Simulation summary

Within r²SCAN, NdCd6 (space group P4/mmm) is found to have a mean atomic volume of 24.6 Å^3/atom.
YInS$_3$ (space group P2$_1$/m, no. 11) was studied in r2SCAN+rVV10, where its mean atomic volume equals 27.3 Å^3/atom.
Within optB86b-vdW, ilmenite-type CdGeO$_3$ is found to have a mean atomic volume of 11.5 Å^3/atom. When CdGeO3 (C2/c) is measured, the volume is 13.41 Å³/atom (diffraction).
V$_2$Cu (space group P2$_1$/m, no. 11) was studied in r²SCAN, where its mean atomic volume equals 12.8 Å^3/atom.
AlGe$_2$Bi (space group Cc, no. 9) was studied in r2SCAN+rVV10, where its mean atomic volume equals 27.2 Å^3/atom.
Within r²SCAN, ZrGeSb (space group P4/nmm, no. 129) is found to have a mean atomic volume of 21.2 Å^3/atom.
Within r2SCANh, rutile SnO2 (space group P42/mnm) is found to have a mean atomic volume of 11.9 Å^3/atom. Measurements on it find a volume of 11.92 Å³/atom (diffraction).
Within r2SCAN+U, Fe$_3$Ga$_2$(PO$_4$)$_4$ (space group P-1, no. 2) is found to have a mean atomic volume of 11.9 Å^3/atom.